First-principles data

Compound, Symmetry, System, experimental value, Method, Remark, Result
Cu2ZnI4, "P-42m, tetragonal", "neutral Cu self-interstitial (Cu_i), 28-atom supercell", "Cu2ZnI4 (I-42m): band gap 3.1 eV (film, optical absorption)", PBEsol+D3(BJ), -, calculated max. energy gap near E_F 0.987 eV; calculated HOMO-LUMO gap 0.000 eV
Sc2Si3, "Fdd2, orthorhombic", "Zr dopant on a Sc site (ZrSc), 1/12 substitution", -, TM, doubtful: it includes the strain energy of another functional's geometry, ΔE_sub -0.24 eV
Mg2Ge2P3Sb, "C2, monoclinic", -, -, DFT (LDA), -, calculated electronic band gap 0.87 eV
BeCd4Te5, "I-4, tetragonal", "Au dopant on a Cd site (AuCd), 1/12 substitution", -, DFT-r2SCAN, -, calculated max. energy gap near E_F 1.333 eV; calculated HOMO-LUMO gap 0.000 eV
zinc-blende SnC, -, -, -, DFT-r2SCAN, -, V/N 16.1 Å3/atom
Al3B2As5, R3m, "(11-20) surface, 3.7 Å film", -, DFT-r2SCAN, -, VBM depth below vacuum 5.58 eV
Co2ZrGe2, I4/mmm, "(100) surface, 5.7 Å film", -, DFT-HSE06, -, calculated electronic band gap 0.00 eV
Pt3Ir2Co, Cmmm, -, -, MACE-MPA-0 (machine-learned potential), -, bulk modulus B 291 GPa
Ti4CrGa3, I4/mmm, "V substituting for Ti, 1 in 16", -, MS-PBEl, doubtful: it includes the strain energy of another functional's geometry, ΔE_sub 0.71 eV
Ga2Se2Te, "I41md, tetragonal", -, -, PET-MAD-S 1.6 (machine-learned potential), -, elastic stiffness c44 19.74 GPa; Hill-averaged Poisson ratio 0.207; longitudinal sound velocity v_l (polycrystalline) 3.224 km/s; transverse elastic wave velocity in the polycrystal 1.960 km/s; Debye temperature (elastic) 209.9 K
BaAgAuS2, "C2/m, monoclinic", "neutral Ba self-interstitial (Ba_i), 30-atom supercell", -, B1WC, -, calculated max. energy gap near E_F 1.594 eV; calculated HOMO-LUMO gap 1.594 eV
Li2Cu2TiS4, I-42m, -, -, DD-RSH-CAM, -, calculated max. energy gap near E_F 3.557 eV; calculated HOMO-LUMO gap 3.557 eV
Ti2Al, -, "(010)-oriented film, approximately 9 Å thick", -, DFT-HSE06, -, electronic density of states near the Fermi level (within about 0.2 eV) 0.731 states/eV per atom
TaRuP, "Pnma, orthorhombic", "neutral antisite Ru on the Ta sublattice (RuTa), 24-atom cell, chemical potentials of the pure elements", -, DFT-PBEsol, -, ΔE_f 1.37 eV
Co3Rh5Zn4B4, "P1, triclinic", -, -, DFT-HSE06, doubtful: it includes the strain energy of another functional's geometry, heat of formation -0.28 eV/atom
Ga4Al4N5As3, "Cm, monoclinic", "neutral missing Al atom (VAl) (next to 2 N), 32-atom cell, chemical potentials of the pure elements", -, DFT-HSE06, doubtful: it includes the strain energy of another functional's geometry, ΔE_f 3.08 eV